DFT results

Calculations on calcium pyrosulfate in P-1, triclinic with r2SCAN meta-GGA yield a sulfur 3p occupation number per atom of 1.3, a VBM-referenced center of mass of the occupied S 3p partial DOS of -6.11 eV, an oxygen 2p occupation number per atom of 4.9 and a VBM-referenced center of mass of the occupied O 2p partial DOS of -2.70 eV.

With r2SCAN meta-GGA, we obtain for europium neptunium oxide (Eu6NpO12) in R-3, rhombohedral an absolute local spin moment on Eu including SOC of 5.92 μ_B, an absolute local spin moment on Np including SOC of 0.96 μ_B, an absolute local spin moment on O including SOC of 0.11 μ_B and a net spin magnetic moment including spin–orbit interaction of 36.78 μB per formula unit.

With r2SCAN meta-GGA, we obtain for Mg5AgAu2In2 in P4/mbm a CIELAB lightness of 94, a color coordinate a* of 0.00, a CIELAB b* of 1 and a CIE 1976 a,b chroma of 1.

Calculations on Tb3Fe5O12 in Ia-3d with r²SCAN+U shifted to the HSE06 gap (remark: 4f levels left out) yield a long-wavelength refractive index of 2.10, an ε_∞ of 4.41, a refractive index n (λ = 589 nm) of 2.17, an Abbe's number of 20, a direct optical absorption onset E_onset at 1 μm⁻¹ of 3.86 eV and a calculated E_onset − E_g of 0.67 eV.

With r2SCAN meta-GGA, we obtain for intermetallic ZrNiIn in P-62m, hexagonal an unscreened plasma frequency of 2.56 eV, an rms band velocity at the Fermi level of 3.75 ×10⁵ m/s, a ρ_0 × λ of 28.2 ×10⁻¹⁶ Ω m², a plasma frequency along the direction where it is lowest of 0.70 eV, an ω_p,max of 4.33 eV and a ρλ along the most favorable axis of 9.91 ×10⁻¹⁶ Ω m².

With r²SCAN+rVV10, we obtain for C4H3BrN2O in P21/c, monoclinic a DOS effective mass m_d* of the conduction band of 4.8 m₀, an electron effective density of states (Nc) at 300 K of 2.7e+20 per cm³, an energy separation between the two lowest conduction bands of 0.00 eV, an effective mass of holes of 3.4 m₀, a hole DOS effective mass of 3.8 m₀ and a hole effective density of states (Nv) at 300 K of 1.9e+20 per cm³.

Calculations on C12H16B2Mg in P21/c, monoclinic with r²SCAN+rVV10 yield a formation enthalpy of -0.09 eV per atom.

With r²SCAN+rVV10, we obtain for Sr6Sn2ON in Fm-3m a CIELAB lightness of 60, a color coordinate a* of -2, a CIELAB b* of -4 and a CIE 1976 a,b chroma of 4.

Calculations on nickel gold selenide (NiAuSe2) in P63/mmc, hexagonal with r2SCAN meta-GGA yield a Ni-3d N(E_F) per eV per Ni atom of 0.29, an Au-5d N(E_F) per eV per Au atom of 0.070 and a Se-4p N(E_F) per eV per Se atom of 0.36.

With r2SCAN meta-GGA, we obtain for zirconium niobium carbide (ZrNbC2) in P4/mmm, tetragonal an ε_2 at 0.5 eV excluding the intraband (Drude) term of 14, an ε_2 at 0.75 eV excluding the intraband (Drude) term of 13, an ε_2 at 1 eV excluding the intraband (Drude) term of 9.2, an ε_2 at 1.25 eV excluding the intraband (Drude) term of 7.5, an ε_2 at 1.5 eV excluding the intraband (Drude) term of 6.5 and an ε_2 at 2 eV excluding the intraband (Drude) term of 7.2.

Calculations on Rb2Mn3O4 in C2/c with r²SCAN+U yield a hole mass along the b-axis of 1.8 m₀, a hole effective mass at 18° from the normal to the bc plane of 8.5 m₀ and an effective mass of holes at 18° to the c-axis of 10 m₀.

With r2SCAN meta-GGA, we obtain for La5Ge2C2 in Pbam, orthorhombic an ε_2 at 0.5 eV excluding the intraband (Drude) term of 26, an ε_2 at 0.75 eV excluding the intraband (Drude) term of 25, an ε_2 at 1 eV excluding the intraband (Drude) term of 25, an ε_2 at 1.25 eV excluding the intraband (Drude) term of 22, an ε_2 at 1.5 eV excluding the intraband (Drude) term of 20 and an ε_2 at 2 eV excluding the intraband (Drude) term of 20.

Calculations on intermetallic Ca2Mg2Zn15 in R-3m, rhombohedral with r2SCAN meta-GGA yield an absorption cross section per particle volume (C_abs/V) for a small sphere immersed in water, 400 to 700 nm of 9.6 μm²/μm³ and an absorption cross section per particle volume (C_abs/V) for a small sphere immersed in water, 700 to 1350 nm of 3.5 μm²/μm³.

Calculations on Sr4As2O in I4/mmm with r²SCAN+rVV10 yield a conduction-band effective mass parallel to the ab plane of 0.23 m₀ and an electron mass parallel to the c-axis of 0.88 m₀.

With r2SCAN meta-GGA, we obtain for intermetallic Ba3Ca in P2/m, monoclinic a logarithmic derivative of the magnetic moment with respect to volume of 0.47 and an inverse volume compressibility of 9.7 GPa.

With r²SCAN+rVV10, we obtain for HgSbAs in P3m1 an unscreened free-electron (Drude) plasma energy of 5.37 eV, a lowest bare plasma energy over all polarisations of 5.09 eV, a lowest plasmon energy of 14.83 eV, an α_s (opaque sample) of 35 %, a T_vis of a 10 nm film of 10 % and an energy width ΔE of the hyperbolic window of 0.00 eV.

Calculations on Li2Sn(OH)6·2H2O in P21/c, monoclinic with r2SCAN meta-GGA yield an atomic volume of 8.2 Å³/atom. When Li2Sn(OH)6·2H2O (P21/c) is measured, the volume is 8.04 Å³/atom (100 K, diffraction).

Calculations on plutonium molybdenum silicide (Pu2Mo3Si4) in P21/c, monoclinic with r2SCAN meta-GGA yield a mean Bader atomic volume of plutonium of 19.1 Å^3, a mean Bader atomic volume of molybdenum of 16.2 Å^3 and a mean Bader atomic volume of silicon of 16.3 Å^3.

Calculations on YCoNiSi2 in I-4m2 with r2SCAN meta-GGA yield an ε_2 at 0.5 eV excluding the intraband (Drude) term of 28, an ε_2 at 0.75 eV excluding the intraband (Drude) term of 31, an ε_2 at 1 eV excluding the intraband (Drude) term of 22, an ε_2 at 1.25 eV excluding the intraband (Drude) term of 16, an ε_2 at 1.5 eV excluding the intraband (Drude) term of 16 and an ε_2 at 2 eV excluding the intraband (Drude) term of 11.

With r2SCAN meta-GGA, we obtain for Ni5Sb2 in C2/m a ρ × λ (worst axis) of 12.3 ×10⁻¹⁶ Ω m².

Calculations on intermetallic YSc3Mg3 in P63/m, hexagonal with r2SCAN meta-GGA yield a net magnetic moment μ of 0.00 μB/atom.

Calculations on intermetallic Sr5Ag2 in C2/c, monoclinic with r2SCAN meta-GGA yield an atomic volume of 41.4 Å³/atom.

Calculations on RhPt3B2 in Pm with r2SCAN meta-GGA yield an electric field gradient V_zz at Rh of 2.71 ×10²¹ V/m² and a Rh quadrupolar asymmetry parameter η_Q of 0.47.

Calculations on Ti4CuAuN2 in P-6m2 with r2SCAN meta-GGA yield an absorption cross section per particle volume (C_abs/V) for a small sphere immersed in water, 400 to 700 nm of 16 μm²/μm³ and an absorption cross section per particle volume (C_abs/V) for a small sphere immersed in water, 700 to 1350 nm of 5.1 μm²/μm³.

Calculations on Sr3SeO6 in R-3, rhombohedral with r2SCAN meta-GGA yield a hydrostatic pressure coefficient of the energy gap of 76.8 meV/GPa, a calculated bandgap volume deformation potential α_V of -8.89 eV, a calculated dE_g^dir/d ln V of -5.88 eV and an inverse volume compressibility of 116 GPa.

Calculations on Sc4GaCBi in Cmcm, orthorhombic with r2SCAN meta-GGA yield a carbon 2p occupation number per atom of 3.5, a barycentre of the filled part of the C 2p band referenced to the Fermi energy of -2.98 eV, a bismuth 6s occupation number per atom of 1.6, a barycentre of the filled part of the Bi 6s band referenced to the Fermi energy of -11.71 eV, a bismuth 6p occupation number per atom of 4.0 and a barycentre of the filled part of the Bi 6p band referenced to the Fermi energy of -3.20 eV.

With r2SCAN meta-GGA, we obtain for Cs2Cd2O3 in P21/c an energy above the convex hull of 16 meV/atom, an atomization energy per atom of 2.95 eV per atom and a theoretical density of 6.17 g/cm³.

With r²SCAN+rVV10 shifted to the HSE06 gap, we obtain for HgNa2SiS4 in I-4, tetragonal a direct optical absorption onset E_onset at 1 μm⁻¹ of 3.60 eV, a calculated E_onset − E_g of 0.34 eV, a direct optical absorption onset E_onset at 10 μm⁻¹ of 3.94 eV, a direct absorption coefficient at 589 nm of 0.00 per μm and an ideal solar conversion efficiency of a 0.5 micron thick PV cell without phonon-assisted absorption of 0.8 %.

With r2SCAN meta-GGA, we obtain for intermetallic ScHf2Ru3 in P-3m1, trigonal a nearest-neighbour bond length d(Hf–Ru) of 2.75 Å and a nearest-neighbour bond length d(Sc–Ru) of 2.77 Å.

Calculations on intermetallic LaYIr4 in F-43m, cubic with r2SCAN meta-GGA yield an electronic density of states N(E_F) with SO coupling of 0.68 per eV per atom and a cohesive energy E_c including the spin-orbit interaction of 6.38 eV per atom.

With r²SCAN+rVV10, we obtain for Sr2MnSb2 in Pnma an atomic volume of 31.9 Å³/atom.

With r2SCAN meta-GGA, we obtain for calcium aluminum nitride (Ca3AlN) in Pm-3m, cubic an average QTAIM charge of Ca of 1.34 e, an average QTAIM charge of Al of -1.97 e and an average QTAIM charge of N of -2.05 e.